First-principles data

AgLaSrGe [F-43m, #216] | LAK | volume: 29 Å³/atom
ZnSbO2F [P21/m, #11] | LDA | volume: 13 Å³/atom
rock-salt CaO [Fm-3m] | LDA | volume: 13 Å³/atom; vs experiment: volume = 13.92 Å³/atom (298 K, diffraction)
Sc3CSn [Pm-3m] | PET-OMAD-S (machine-learned potential) | volume: 18 Å³/atom
Fe2Mn2N [P4/mmm, #123] | HSE06 | volume: 12 Å³/atom
WNb [Amm2, #38] | SevenNet-0 (machine-learned potential) | volume: 17 Å³/atom
GaIn3NAs3 [P3m1, #156] | r2SCAN+SOC | volume: 24 Å³/atom
BiIn2Pt4Ti4Sb [I-4, #82], +3% uniaxial strain along [110] | r2SCAN+D3(BJ)-ATM | volume: 20 Å³/atom
NbTaSc2O8 [P2, #3] | PBEsol | volume: 12 Å³/atom
W2SiGe [P2/m] | vdW-DF2 | volume: 17 Å³/atom
RuV5 [Cmmm, #65], -1.5% biaxial strain in the (100) plane | HISS+SOC | volume: 13 Å³/atom
Ge2SiC [P3m1] | optPBE-vdW | volume: 17 Å³/atom
GaAl2PN2 [P3m1] | r²SCAN | volume: 13 Å³/atom
zinc-blende beryllium oxide, +2% biaxial strain in the (110) plane | Tersoff (force field) | volume: 8 Å³/atom; vs experiment: unstrained BeO (P63mc): volume = 6.90 Å³/atom (diffraction)
Pt5Co [P4/mmm, #123] | EAM (force field) | volume: 14 Å³/atom
SnZr2S2Se4 [P3m1, #156] | HSE06+D3(BJ) | volume: 23 Å³/atom
Zn2Ba3P4 [C2/m, #12] | r²SCAN | volume: 26 Å³/atom
bismuth niobate [Cmc21, #36] | B3LYP | volume: 15 Å³/atom; vs experiment: BiNbO4 (P-1): volume = 13.55 Å³/atom (diffraction)
Sr2Cu2GeSi [P4mm] | PET-OMat-S (machine-learned potential) | volume: 22 Å³/atom
C40 tantalum digermanide | PBEsol | volume: 16 Å³/atom; vs experiment: volume = 15.79 Å³/atom (diffraction)
seleninyl fluoride [Pca21, #29], at 8 GPa | PET-OMAD-S+D3(BJ) (machine-learned potential) | volume: 12 Å³/atom; vs experiment: SeOF2 (Pca21) at ambient pressure: volume = 16.44 Å³/atom (diffraction)
hcp indium [P63/mmc, #194] | r²SCAN | volume: 27 Å³/atom; vs experiment: In (I4/mmm): volume = 25.49 Å³/atom (diffraction)
Ni2TaGe3 [P4/mmm, #123] | SCAN+rVV10 | volume: 14 Å³/atom
AlGa3P3N [Pmm2, #25] | PBEsol | volume: 17 Å³/atom